DFT results

With PBEsol, we obtain for an Al1 B3 N2 P2(010) slab in No. 8 (4.6 Å slab) a calculated Eg (direct) of 0.427 eV.

Calculations on 1T-SnS2 with HSEsol yield a calculated Eg (direct) of 2.605 eV. When it is measured, the smallest direct gap is 2.88 eV (CdI2 type (C6), direct transition, optical absorption).

Calculations on the (010) surface of YTaO4 in P21/c (9.9 Å film) with HSE06@PBE yield a calculated Eg (direct) of 5.501 eV. In experiments on bulk YTaO4 (C2/c), the optical gap is 5.0 eV (single crystal, absorption edge from Tauc plots of polarized transmittance).

Calculations on a 2D sheet of Ge1 S1 Se1 Sn1 in No. 26 (1-layer-thick film) with HSE06@PBE yield a calculated Eg (direct) of 2.047 eV.

Calculations on I1 Sc1 Se2 Sn1 in No. 119 with PW91 yield a calculated Eg (direct) of 0.699 eV.

Calculations on a 2D sheet of Ga1 Sb1 Se2 Te1 in No. 12 (N = 2 layers) with PBE+D3(BJ) yield a calculated Eg (direct) of 0.556 eV.

With LDA, we obtain for the (001) surface of rock-salt CaO in Fm-3m (4.8 Å film) a calculated Eg (direct) of 2.823 eV. In the lab, bulk CaO (NaCl structure, Fm-3m) shows a smallest direct gap of 6.88 eV (2 K, at X).

Calculations on an As2 Ga5 P2 Sb1(11-20) slab in No. 160 (8.1 Å slab) with PBE+D3 yield a calculated Eg (direct) of 1.229 eV.